{"formula": "chalcopyrite CuAlSe₂", "sg": "No. 122", "xc": "HSE", "calculated least direct gap [eV]": 2.30, "calculated band gap with spin-orbit coupling [eV]": 2.26, "experiment": "band gap = 2.67 eV (chalcopyrite), band gap = 2.7 eV"}
{"formula": "Y₃AgS", "sg": "No. 62", "xc": "r²SCAN", "net moment [μB per atom]": 0.00}
{"formula": "CuV2O6", "sg": "P-1", "case": "(101) surface", "xc": "r2SCAN+U", "adsorption energy of H2O on a metal or metalloid ion [eV]": -0.80, "adsorption energy of CO on a metal or metalloid ion [eV]": -0.28, "adsorption energy of CO on a metal or metalloid ion less that of H2O [eV]": 0.52}
{"formula": "LiCu2Sn", "sg": "P63/mmc", "xc": "r²SCAN", "volume [Å³ per atom]": 15.0}
{"formula": "NdNiO3", "sg": "Pnma", "case": "(010) surface", "xc": "r²SCAN", "surface energy [J/m²]": 1.79}
{"formula": "BeGeAsP", "sg": "Cc", "xc": "HSE", "net moment [μB per atom]": 0.00}
{"formula": "Sr₂V₅O₉", "sg": "No. 123", "xc": "r²SCAN", "net moment [μB per atom]": 0.01}
{"formula": "(021) HfTi₂O surface", "sg": "No. 65", "xc": "r²SCAN", "surface energy [J/m²]": 2.12}
{"formula": "(100) Cd₂ZnS₃ surface", "sg": "No. 44", "xc": "r2SCAN+rVV10", "semilocal electron affinity [eV]": 4.44, "semilocal ionisation energy [eV]": 6.24}
{"formula": "CaLaN₄", "sg": "No. 5", "xc": "r2SCAN+rVV10", "elongation of the equilibrium shape": 1, "flatness of the equilibrium shape": 1.04, "share of the equilibrium shape on its main form of face [%]": 55, "mean surface energy of the equilibrium shape [J/m²]": 0.884, "formation energy of a 5 nm particle [eV per atom]": -0.790, "sphericity of the equilibrium shape": 0.86}
{"formula": "HoAl₂Si₂", "sg": "No. 164", "xc": "r²SCAN", "remark": "4f moments left out", "net moment [μB per atom]": 0.00}
{"formula": "ScZr₅N₄", "sg": "No. 12", "case": "dilute Hf dopant", "xc": "r²SCAN", "heat of solution of Hf [eV]": -0.47, "heat of solution of Hf at saturation [eV]": -0.17, "change of volume by one atom of Hf [Å³]": -0.2}
{"formula": "(10-10) Fe₃Co₄Ge₂ surface", "sg": "No. 164", "xc": "r²SCAN", "surface energy [J/m²]": 2.15}
{"formula": "GaTi₄N₃", "sg": "No. 194", "xc": "GGA-PBEsol", "shear modulus [GPa]": 157, "Young's modulus [GPa]": 380}
{"formula": "Y₅Al₂Te₂", "sg": "No. 64", "xc": "a learned potential, on slabs that it relaxed and DFT didn't", "mean surface energy of the equilibrium shape, from slabs that a learned potential relaxed and DFT didn't [J/m²]": 0.97, "share of the equilibrium shape on its main form of face, from slabs that a learned potential relaxed and DFT didn't [%]": 40, "flatness of the equilibrium shape, from slabs that a learned potential relaxed and DFT didn't": 1.7, "elongation of the equilibrium shape, from slabs that a learned potential relaxed and DFT didn't": 1, "sphericity of the equilibrium shape, from slabs that a learned potential relaxed and DFT didn't": 0.89}
{"formula": "orthorhombic InS", "xc": "HSE", "calculated band gap [eV]": 1.88, "experiment": "band gap = 2.07 eV (β, orthorhombic, indirect)"}
{"formula": "Y₅Sb₄Te", "sg": "No. 71", "xc": "r²SCAN", "bulk modulus [GPa]": 64}
{"formula": "LaPd4As2", "sg": "P42/mnm", "case": "(211) surface", "xc": "r²SCAN", "work function [eV]": 4.20}
{"formula": "BaSr₂GaO₄F", "sg": "No. 140", "xc": "r²SCAN", "energy of formation [eV per atom]": -3.05}
{"formula": "LuScN2", "sg": "R-3m", "xc": "r²SCAN", "volume [Å³ per atom]": 12.3}
{"formula": "PaVB₄", "sg": "No. 65", "xc": "r²SCAN", "net moment [μB per atom]": 0.00}
{"formula": "ScReAl", "sg": "Imma", "case": "(031) surface", "xc": "r²SCAN", "work function [eV]": 3.85}
{"formula": "U₂RhGe₂", "sg": "No. 12", "xc": "r²SCAN", "density [g/cm³]": 11.42, "energy above competing phases [meV/atom]": 14, "cohesive energy [eV/atom]": 5.41, "states at Fermi level [per eV per atom]": 0.83}
{"formula": "Al2Ge2O7", "sg": "C2/c", "case": "(11-1) surface", "xc": "r²SCAN", "semilocal electron affinity [eV]": 3.70, "semilocal ionisation energy [eV]": 8.14}
{"formula": "Th₅OsPt₄", "sg": "No. 87", "case": "compare: mixture", "xc": "DFT-LDA", "volume in LDA [Å³ per atom]": 24.37, "formation energy in LDA [eV per atom]": -0.978}
{"formula": "(20-1) 1T'-TaTe₂ surface", "sg": "No. 12", "xc": "the study of adsorption in HSE06+D4 (starting from r2SCAN+rVV10's structures)", "adsorption energy of H by HSE06+D4 [eV]": 0.27}
{"formula": "Ag2HgGeSe4", "sg": "Pmn21", "xc": "HSE", "calculated band gap [eV]": 0.58}
{"formula": "CuHg2InSe4", "sg": "Cm", "xc": "HSE06+D3", "calculated band gap [eV]": 0.33}
{"formula": "double perovskite Sr₂CeIrO₆", "xc": "r2SCANh", "calculated band gap [eV]": 0.96, "experiment": "band gap = 0.3 eV (activation fit to high-temperature resistivity)"}
{"formula": "La₂RhSi", "sg": "No. 38", "xc": "r²SCAN", "density [g/cm³]": 6.76, "energy above competing phases [meV/atom]": 49, "cohesive energy [eV/atom]": 5.29, "states at Fermi level [per eV per atom]": 1.00}
{"formula": "Cu₁₆FeIn₇O₃₂", "sg": "No. 5", "xc": "r2SCAN+U", "density [g/cm³]": 6.92, "energy above competing phases [meV/atom]": 44}
{"formula": "Mg4Rh3Zn", "sg": "I4/mmm", "case": "slab: large", "xc": "r²SCAN", "remark": "−1.83 eV on another face", "adsorption energy of OH by r2SCAN [eV]": -1.47}